Simulation summary

Formula  Symmetry  Case  Functional  Formation energy [eV per atom]  experiment
Cs2AuBi  Cmcm  -  r²SCAN+rVV10  -0.54  -
BaPO3  P63mc  -  PBE  -2.65  -
InScS3  Fddd, no. 70  no spin  r2SCAN  -1.43  -
NiMgK2F6  P4/mmm, no. 123  -  r²SCAN+U  -3.13  -
RbCs2Cl3  P4/mmm, no. 123  -  r²SCAN+rVV10  -2.32  -
HfMg2O4  Fd-3m, no. 227  -  r2SCAN  -3.25  -
Ti2Mn2MgO8  P-1, no. 2  -  PBE  -2.28  -
Au2KRbTe2  P-3m1, no. 164  -  r²SCAN+rVV10  -0.74  -
Th8Mo4O49P8  P1, no. 1  -  r²SCAN+U  -2.98  -
LiCuPO4  I-4  -  vdW-DF3-opt2  -1.90  -
RuTiMn2O6  R-3, no. 148  -  r²SCAN+U  -2.19  -
AlAsO4  I-4, no. 82  -  HSE06  -2.09  AlAsO4 (P3121): formation enthalpy = -1431.1 kJ/mol (298.15 K)
CaLi2Ge  P63mc, no. 186  -  HSE06  -0.47  -
Bi2Ge2Te5  P3m1, no. 156  -  r²SCAN+D4  -0.15  Bi2Ge2Te5 (P-3m1): formation enthalpy = -210 kJ/mol (powder, 298 K, EMF of concentration cells)
PbPd2Ba2  P4/mbm, no. 127  -  r2SCAN  -0.60  -
PClF2  Pnma, no. 62  -  r²SCAN+D4  -1.93  -
PaOF2  P63/mmc, no. 194  -  r2SCAN  -3.98  -
CuCrP2Se6  R3  -  PBE  -0.23  -
Cs3As11  P1, no. 1  no spin  r²SCAN+rVV10  -0.35  -
WMnPb2O6  R3, no. 146  -  r²SCAN+U  -1.88  -
NiLu4  Pbcm, no. 57  -  PBE  -0.18  -
Ni7Ca3Ge2  R-3m, no. 166  -  r2SCAN  -0.29  -
CrCo2Ge  Fm-3m, no. 225  -  PBE  -0.11  -
RhKTe2  R-3m, no. 166  -  r2SCAN  -0.74  -